Computed values

| Formula | Symmetry | observed | Method | Result |
|---|---|---|---|---|
| rock-salt ZrN | Fm-3m | bulk modulus 248 GPa | PBEsol | B_0 270 GPa |
| trigonal ordered InP0.5As0.5 | P3m1 | - | PBEsol | elastic constant C44 23.49 GPa; ν_H 0.296; Vickers hardness H_V from an empirical formula 4.290 GPa; speed of sound (longitudinal, polycrystalline) 4.341 km/s; transverse elastic wave velocity in the polycrystal 2.337 km/s; θ_D^el 259.6 K |